Calculated properties

RS-DDH+SOC gives RbNa₂H₃ [Immm] a calculated band gap of 5.44 eV.

HSE06 gives TaRu₂Al₃ [P4mm] a calculated band gap of 0.00 eV.

In experiments on Ba2LaBiO6 (C2/m), the band gap is 1.6 eV (optical absorption). r²SCAN+rVV10 predicts that Ba₂LaBiO₆ [Fm-3m] has a calculated band gap of 2.98 eV.

When unstrained Ag3PS4 (Pmn21) is measured, the band gap is 2.43 eV (powder, diffuse reflectance). HSE06 gives Ag3PS4 [P-43m] (+1.5% biaxial strain in the (111) plane) a calculated band gap of 1.18 eV.

HSE12s predicts that Mg2Cd2SSe2Te [Amm2] has a calculated band gap of 2.03 eV.

HSE06 predicts that Hf₂CSn MAX phase [P6₃/mmc] has a calculated band gap of 0.00 eV.

HSE06 gives Zr4B2SbS [P-6m2] a calculated band gap of 0.00 eV.

In experiments on unstrained Au (phase not stated), the band gap is 0 eV (a metal, no gap). r²SCAN+D3(BJ) predicts that hcp Au [P6₃/mmc] (+1% uniaxial deformation along [11-20]) has a calculated band gap of 0.00 eV.

r2SCAN gives Ni₅AuPd₂ [Cmmm] a calculated band gap of 0.00 eV.

PBEsol+D3 predicts that MgSO₄ [I4₁/amd] has a calculated band gap of 5.84 eV.

r²SCAN+SOC gives ordered Ga₀.₆Al₀.₄P₀.₄Sb₀.₆ [R3m] a calculated band gap of 0.30 eV.

HSE06 predicts that BaCaSnF₈ [Cm] has a calculated band gap of 6.72 eV.

HISS gives Zn₄Ag₃ [I4/mmm] a calculated band gap of 0.00 eV.

HSE06 gives Pt₆InGe [I-42m] a calculated band gap of 0.00 eV.

TASK predicts that CaCdSn₂O₆ [Imm2] (cell parameters taken from CaMgSn₂O₆) has a calculated band gap of 3.46 eV.

As measured, unstrained ZnS (phase not stated) has a band gap of 3.8 eV (298 K). PBEsol predicts that 10H-ZnS [P6₃mc] (-0.8% (0001) biaxial strain) has a calculated band gap of 2.11 eV.